Crystal; Symmetry; Case; Theory; Remark; Result; experimental value
In3TeSeS; Cm; at a pressure of 4.5 GPa; TPSS; -; hole effective mass (harmonic mean over directions) 0.276 m0; -
CsKAgSbCl6; F-43m; -; r2SCAN+rVV10; -; me* 0.36 m0; -
WReSnSe6; Cm; +2% biaxial strain in the (001) plane; PBE+D3(BJ); -; atomic volume 22 Å3/atom; -
SnSi2Ge3; P3m1; +0.5% uniaxial strain along [0001]; GFN1-xTB (tight binding); -; min. optical phonon freq. at Γ (imag. as negative) 38.66 cm^-1; -
InScAlN3; P21; -; PET-OMat-S+D3(BJ) (machine-learned potential); without LO-TO splitting; top zone-centre optical mode 688 cm^-1; -
LaRu3Si2; P6/mmm; (0001)-plane biaxial strain: -2.4%; LDA; -; "strain energy 15.15 meV per atom; half-trace of the in-plane stress tensor (compression negative) -5.493 GPa"; -
CaTe; P63/mmc; -; PET-OMat-S (machine-learned potential); -; atomic volume 33 Å3/atom; CaTe (Fm-3m): volume 31.93 Å³/atom (diffraction)
LuMn4As2; P42/mnm; -; PBE; -; net magnetization 0.0 μB/atom; -
PdRuSi; P-62m; on the lattice of PdNiSi; PBEsol; -; "density of states within about 0.2 eV of the Fermi energy 0.891 states/eV per atom; spin polarization near EF -2.54 %; max. atomic spin moment ms 0.057 Bohr magnetons"; -
rock-salt CaS; Fm-3m; (001)-plane biaxial strain: -1.5%; optB88-vdW; -; calculated minimum direct band gap 3.082 eV; unstrained CaS (Fm-3m): smallest direct gap 5.3 eV
fluorite-type SiO2; Fm-3m; -; rVV10; -; calculated bandgap energy 1.5 eV; SiO2 (phase not stated): band gap 9.0 eV (300 K)
Fe2TiO5; Cmcm; (100)-plane biaxial strain: -1.5%; PBEsol; -; "max. atomic spin moment ms 3.775 Bohr magnetons; strain energy 3.705 meV per atom; half-trace of the in-plane stress tensor (compression negative) -3.368 GPa"; -